Simulation summary

## Cd3Hg2S4Te [Imm2], -3% biaxial strain in the (100) plane
Stillinger-Weber (force field) results
strain-induced change in total energy: 16.84 meV per atom
mean in-plane stress (negative in compression): -3.497 GPa

## orthorhombic Al<sub>2</sub>HfN [Immm, orthorhombic]
DFT (r2SCAN) results
calculated bandgap energy: 0.0 eV

## rhombohedral Ga<sub>7</sub>P<sub>2</sub>Bi<sub>2</sub>Sb<sub>3</sub> [R3m, rhombohedral]
DFT (r2SCAN) results
volume: 27 A^3/atom

## tetragonal Rb<sub>2</sub>ZnGeSe<sub>4</sub> [I-42m, tetragonal], -1% equibiaxial strain in (100)
DFT (r2SCAN) results
volume: 28 A^3/atom

## tetragonal YHfAu<sub>4</sub> [P4/mmm, tetragonal]
WC results
volume: 19 A^3/atom

## monoclinic Ru<sub>2</sub>Pt [C2/c, monoclinic]
DFT (PBEsol) results
near-Fermi-level density of states (DOS, window half-width ≈ 0.2 eV): 1.033 states/eV per atom

## TiCr2SiC4 [P3m1]
hybrid DFT (HSE06) results
near-Fermi-level density of states (DOS, window half-width ≈ 0.2 eV): 0.140 states/eV per atom

## trigonal HgZnS<sub>2</sub> [P3m1, trigonal]
DFT (LDA) results
effective mass of electrons: 0.07 m₀

## orthorhombic strontium disulfide (SrS<sub>2</sub>) [Immm, orthorhombic], at the lattice parameters of BaS<sub>2</sub>
PBE0-1/3 results
calculated bandgap energy: 3.3 eV
experimental value: SrS2 (C2/c): band gap 2.47 eV (nanostructure, diffuse reflectance)

## hexagonal columbium carbide (NbC) [P-6m2, hexagonal]
RPA@r2SCAN results
formation enthalpy: -0.2 eV per atom
experimental value: NbC (Fm-3m): formation enthalpy -138.9 kJ/mol (298 K)

## RhPdO2 [R-3m]
PBEsol+DMFT results
largest long-lived d-shell local moment in the paramagnetic state: 0.085 μ_B
highest instantaneous on-site magnetic moment of the d electrons: 1.032 μ_B
quasiparticle mass enhancement factor m*/m<sub>b</sub>: 1.268

## monoclinic SrCa<sub>3</sub>Ge<sub>4</sub> [Cm, monoclinic]
DFT (PBEsol) results
near-Fermi-level density of states (DOS, window half-width ≈ 0.2 eV): 0.434 states/eV per atom

## orthorhombic Ta<sub>3</sub>Ru [Immm, orthorhombic]
DFT (r2SCAN) results
volumetric mass density: 15.94 g cm⁻³
avg. NN distance r<sub>NN</sub>: 2.769 Å
a-axis length: 3.197 Å
cell parameter along the b axis: 4.538 Å
c: 9.244 Å
mean first-shell distance at the Ta site: 2.948 Å

## 27R-carborundum, -3% axial strain in the [1-100] direction
DFT (PBEsol) results
strain-induced change in total energy: 13.85 meV per atom
stress along the uniaxial loading direction (positive for tension): -14.33 GPa

## triclinic KGaSnSeS<sub>3</sub> [P1, triclinic]
DFT (PBEsol) results
formation enthalpy: -0.7 eV per atom

## orthorhombic In<sub>3</sub>BP<sub>3</sub>Sb [Amm2, orthorhombic]
DFT (PBEsol) results
harmonic mean of the directional hole effective masses: 0.081 m₀
modulus of rigidity (Hill average): 36.00 GPa
VRH-averaged elastic modulus E: 92.17 GPa
Poisson's ratio (Voigt–Reuss–Hill average): 0.280
empirically estimated Vickers hardness: 5.436 GPa